Calculated properties

Task: estimate the r2SCAN+rVV10 result for Ag3Al2Cu3 [P2_1/m, monoclinic] (SL with (m, n) = (2, 2)).
Answer: average volume per atom 14.3 Å³/atom

In the lab, C2CuRb (P4/mmm) shows a volume of 24.47 Å³/atom (diffraction).
Q: What does r2SCAN give for C2CuRb [P4/mmm, tetragonal]?
A: The average volume per atom is 24.9 Å³/atom.